First-principles data

* MoCoTa [Imma], 1 + 1 superlattice: EAM (force field) shear modulus (Hill average) 60.08 GPa, Young's modulus (Hill average) 161.8 GPa, highest zone-centre vibration of the computed cell 365.9 cm⁻¹, Poisson's ratio (Hill average) 0.347, longitudinal speed of sound in a polycrystal 4.609 km/s, transverse speed of sound in a polycrystal 2.233 km/s
* PtTiGeSi [Pm]: SevenNet-0 (machine-learned potential) shear modulus (Hill average) 31.78 GPa, Young's modulus (Hill average) 88.36 GPa, highest zone-centre vibration of the computed cell 329.2 cm⁻¹, Poisson's ratio (Hill average) 0.390, longitudinal speed of sound in a polycrystal 4.501 km/s, transverse speed of sound in a polycrystal 1.911 km/s
* Ir₂CoMo [P4/mmm]: MACE-MPA-0 (machine-learned potential) shear modulus (Hill average) 187.2 GPa, Young's modulus (Hill average) 469.6 GPa, elastic constant C11 525.6 GPa, elastic constant C12 223.3 GPa, elastic constant C13 216.4 GPa, elastic constant C33 507.7 GPa
* BiAgSr [P6₃mc]: DFT (PBEsol) shear modulus (Hill average) 23.52 GPa, Young's modulus (Hill average) 58.84 GPa, elastic constant C11 96.61 GPa, elastic constant C12 43.26 GPa, elastic constant C13 27.82 GPa, elastic constant C33 32.10 GPa
* MoPdPt [Cmme], 2 + 2 superlattice: SevenNet-l3i5 (machine-learned potential) shear modulus (Hill average) 59.01 GPa, Young's modulus (Hill average) 160.7 GPa, Poisson's ratio (Hill average) 0.361, longitudinal speed of sound in a polycrystal 4.381 km/s, transverse speed of sound in a polycrystal 2.042 km/s, elastic Debye temperature 274.3 K
* zinc-blende ScN [F4̄3m]: DFT-LDA shear modulus (Hill average) 44.74 GPa, Young's modulus (Hill average) 122.7 GPa, elastic constant C11 188.0 GPa, elastic constant C12 143.7 GPa, elastic constant C44 71.40 GPa, Poisson's ratio (Hill average) 0.371
* LuHBr₂ [P6₃/mmc]: PET-OMAD-S+D3(BJ) (machine-learned potential) shear modulus (Hill average) 21.76 GPa, Young's modulus (Hill average) 54.38 GPa, elastic constant C11 122.2 GPa, elastic constant C12 28.33 GPa, elastic constant C13 7.12 GPa, elastic constant C33 43.66 GPa
* Bi₂Zn₂Sr [I4/mmm]: PET-OMat-S (machine-learned potential) shear modulus (Hill average) 11.74 GPa, Young's modulus (Hill average) 32.31 GPa, elastic constant C11 57.43 GPa, elastic constant C12 48.22 GPa, elastic constant C13 30.36 GPa, elastic constant C33 61.54 GPa
* zinc-blende CdSe [F-43m]: r2SCAN meta-GGA shear modulus (Hill average) 15.30 GPa, Young's modulus (Hill average) 41.80 GPa, elastic constant C11 63.48 GPa, elastic constant C12 46.49 GPa, elastic constant C44 22.67 GPa, Poisson's ratio (Hill average) 0.366 [lab value: CdSe (F-43m): Young's modulus = 53 GPa (film, on GaSb (211)B substrate, nanoindentation); CdSe (P63mc): shear modulus = 15.29 GPa (polycrystal, 295 K, from pulse-echo speeds of sound), Poisson's ratio = 0.37]
* CoNiPdInSb [Pmc21], 2 + 2 superlattice: PET-OMat-S (machine-learned potential) shear modulus (Hill average) 44.73 GPa, Young's modulus (Hill average) 119.8 GPa, Poisson's ratio (Hill average) 0.339, longitudinal speed of sound in a polycrystal 4.490 km/s, transverse speed of sound in a polycrystal 2.216 km/s, elastic Debye temperature 289.2 K
* CoCr₃Ta₂ [R3̄m]: MACE-MPA-0 (machine-learned potential) shear modulus (Hill average) 79.45 GPa, Young's modulus (Hill average) 211.0 GPa, elastic constant C11 301.2 GPa, elastic constant C12 148.9 GPa, elastic constant C13 147.7 GPa, elastic constant C33 349.0 GPa
* Nb2Pd3Pt3 [Pmmn], 2 + 2 superlattice: MACE-MPA-0 (machine-learned potential) shear modulus (Hill average) 101.4 GPa, Young's modulus (Hill average) 266.0 GPa, Poisson's ratio (Hill average) 0.311, longitudinal speed of sound in a polycrystal 5.094 km/s, transverse speed of sound in a polycrystal 2.667 km/s, elastic Debye temperature 353.4 K
* CrMnB₄ [P6/mmm], 2 + 2 superlattice: DFT-LDA (remark: doubtful) shear modulus (Hill average) 193.0 GPa, Young's modulus (Hill average) 477.7 GPa, elastic constant C11 642.5 GPa, elastic constant C12 197.6 GPa, elastic constant C13 168.0 GPa, elastic constant C33 433.5 GPa
* Pd6SeS [Amm2], 1 + 1 superlattice: PET-MAD-S 1.6 (machine-learned potential) shear modulus (Hill average) 29.37 GPa, Young's modulus (Hill average) 80.84 GPa, highest zone-centre vibration of the computed cell 340.7 cm⁻¹, Poisson's ratio (Hill average) 0.376, longitudinal speed of sound in a polycrystal 3.934 km/s, transverse speed of sound in a polycrystal 1.752 km/s
* Pt₃Fe₃NbTi [Pmmm], 2 + 2 superlattice: MACE-MPA-0 (machine-learned potential) shear modulus (Hill average) 95.30 GPa, Young's modulus (Hill average) 248.1 GPa, Poisson's ratio (Hill average) 0.301, longitudinal speed of sound in a polycrystal 5.059 km/s, transverse speed of sound in a polycrystal 2.697 km/s, elastic Debye temperature 370.8 K
* YAuCd [P4/mmm]: PET-OMat-S (machine-learned potential) shear modulus (Hill average) 22.21 GPa, Young's modulus (Hill average) 60.53 GPa, elastic constant C11 89.96 GPa, elastic constant C12 63.70 GPa, elastic constant C13 63.15 GPa, elastic constant C33 100.3 GPa
* PdCoGe₂ [P2₁/c], 2 + 2 superlattice: PET-OMat-S (machine-learned potential) shear modulus (Hill average) 58.31 GPa, Young's modulus (Hill average) 153.3 GPa, Poisson's ratio (Hill average) 0.315, longitudinal speed of sound in a polycrystal 4.985 km/s, transverse speed of sound in a polycrystal 2.591 km/s, elastic Debye temperature 351.2 K
* InHg₂LiS₄ [I4̄]: MACE-MPA-0 (machine-learned potential) shear modulus (Hill average) 16.64 GPa, Young's modulus (Hill average) 43.90 GPa, elastic constant C11 50.19 GPa, elastic constant C12 36.05 GPa, elastic constant C13 34.45 GPa, elastic constant C33 53.58 GPa
* NaLiB2C2 [P-6m2], 2 + 2 superlattice: SevenNet-l3i5 (machine-learned potential) shear modulus (Hill average) 102.1 GPa, Young's modulus (Hill average) 246.5 GPa, Poisson's ratio (Hill average) 0.207, longitudinal speed of sound in a polycrystal 10.68 km/s, transverse speed of sound in a polycrystal 6.492 km/s, elastic Debye temperature 1041 K
* V₂TaZrGeSi [P4mm], 1 + 1 superlattice: SevenNet-0 (machine-learned potential) shear modulus (Hill average) 42.22 GPa, Young's modulus (Hill average) 117.3 GPa, elastic constant C11 183.5 GPa, elastic constant C12 163.9 GPa, elastic constant C13 157.8 GPa, elastic constant C33 296.1 GPa
* SnZn₃Co₂MgSi [P3m1], 1 + 1 superlattice: MACE-MPA-0 (machine-learned potential) shear modulus (Hill average) 53.64 GPa, Young's modulus (Hill average) 139.8 GPa, elastic constant C11 218.8 GPa, elastic constant C12 124.4 GPa, elastic constant C13 56.50 GPa, elastic constant C33 177.8 GPa
* NiCo₃ [C2/m]: PET-OMat-S (machine-learned potential) shear modulus (Hill average) 96.67 GPa, Young's modulus (Hill average) 244.3 GPa, Poisson's ratio (Hill average) 0.264, longitudinal speed of sound in a polycrystal 5.775 km/s, transverse speed of sound in a polycrystal 3.272 km/s, elastic Debye temperature 489.6 K
* Ga₂ZnMgTi₂ [P6̄m2], 1 + 1 superlattice: PET-MAD-S 1.6 (machine-learned potential) shear modulus (Hill average) 60.10 GPa, Young's modulus (Hill average) 148.3 GPa, highest zone-centre vibration of the computed cell 377.2 cm⁻¹, Poisson's ratio (Hill average) 0.234, longitudinal speed of sound in a polycrystal 5.565 km/s, transverse speed of sound in a polycrystal 3.280 km/s
* WVO₄ [Pmn2₁], 2 + 2 superlattice: MACE-MPA-0 (machine-learned potential) (remark: doubtful: it relaxed to a cell whose proportions differ from the given one's by over 8%) shear modulus (Hill average) 43.09 GPa, Young's modulus (Hill average) 111.4 GPa, highest zone-centre vibration of the computed cell 765.2 cm⁻¹, Poisson's ratio (Hill average) 0.293, longitudinal speed of sound in a polycrystal 4.736 km/s, transverse speed of sound in a polycrystal 2.564 km/s